Computed values

Q: What does PBEsol give for Pb2HfTiO6 [P4mm, tetragonal]?
A: The harmonic average of the effective mass of holes over crystal directions is 0.512 m0 and the energy per atom referenced to the P4/mmm structure is -33.54 meV/atom.

Q: What does PET-OMat-S (machine-learned potential) give for Sr2CoMoO6 [Fm-3m, cubic] (at 4.5 gigapascals)?
A: The mean atomic volume is 12.3 Å3/atom.

Task: estimate the PBE result for B2 CoFe ((001) biaxial strain, ε = -3.6%).
Answer: lowest q = 0 optical phonon frequency ν_opt (minus sign if imaginary) 255.9 cm⁻¹

Task: estimate the PBEsol result for indium antimonide (InSb) [P4/mmm, tetragonal] (at 0.5 gigapascals).
Answer: mean density of states in a window of roughly ±0.2 eV centred on E_F 0.524 states/eV per atom and mean Fermi speed 11.01 10⁵ m/s

Q: What does EAM (force field) give for NiAg [R-3m]?
A: The arithmetic mean of the Voigt and Reuss shear moduli is 37.02 GPa, the polycrystalline Young's modulus (Hill) is 101.2 GPa, the Hill-averaged Poisson ratio is 0.367, the polycrystalline longitudinal elastic wave velocity v_l is 4.309 km s⁻¹, the v_t (polycrystal) is 1.974 km s⁻¹ and the θ_D^el is 271.2 K.

Task: estimate the PBE result for MgZn2O3 [Imm2, orthorhombic] (under uniaxial strain of -1% in the [010] direction) (remark: doubtful).
Answer: harmonic average of the effective mass of holes over crystal directions 0.654 m0

Q: What does PET-OMat-S (machine-learned potential) give for In3Ga3P2As4 [Cm]?
A: The arithmetic mean of the Voigt and Reuss shear moduli is 31.26 GPa, the polycrystalline Young's modulus (Hill) is 78.92 GPa, the Hill-averaged Poisson ratio is 0.262, the Vickers hardness predicted by an empirical model is 4.721 GPa, the polycrystalline longitudinal elastic wave velocity v_l is 4.434 km s⁻¹ and the v_t (polycrystal) is 2.517 km s⁻¹.

Q: What does r²SCAN give for marcasite-type OsP2 [Pnnm] (+2% uniaxial strain along [100], other dimensions held)?
A: The calculated minimum vertical band gap is 1.225 eV.

Q: What does TPSS give for Hf2N2Te [P-3m1, trigonal]?
A: The mean density of states in a window of roughly ±0.2 eV centred on E_F is 0.119 states/eV per atom.

Task: estimate the PET-MAD-S 1.6 (machine-learned potential) result for eta-AuSn4 [Ccce, orthorhombic].
Answer: mean atomic volume 25.6 Å3/atom
Measurements on AuSn4 (Aea2) find a volume of 24.84 Å³/atom (diffraction).

Task: estimate the rVV10 result for Fe4Co3Ni [I4/mmm, tetragonal].
Answer: net spin moment 2.08 μB/atom

Q: What does PBEsol give for SnPbGe2 [P-4m2, tetragonal] (-3% axial strain along [001] at fixed cross-section)?
A: The calculated energy gap is 0.00 eV.

Task: estimate the PET-MAD-S 1.6 (machine-learned potential) result for 2H-silicon carbide [P6_3mc, hexagonal] (hexagonal wurtzite as starting point).
Answer: bulk modulus 206 GPa
In the lab, SiC (phase not stated) shows a bulk modulus of 227 GPa.

Q: What does r²SCAN give for Mg2ZnO3 [P-3m1, trigonal] ((0001) biaxial strain, ε = -1.2%)?
A: The out-of-plane strain normal to (0001) is 0.588 %.

Task: estimate the optB88-vdW result for alpha-tin (at 3 gigapascals).
Answer: mean density of states in a window of roughly ±0.2 eV centred on E_F 0.056 states/eV per atom

Task: estimate the PET-OMAD-S (machine-learned potential) result for ordered Cd0.125Zn0.875Te [R3m, rhombohedral] (under biaxial strain of +2% in the (0001) plane, other dimensions fixed).
Answer: energy relative to the unstrained structure 7.656 meV/atom and mean in-plane stress σ_∥ (positive = tensile) 2.036 GPa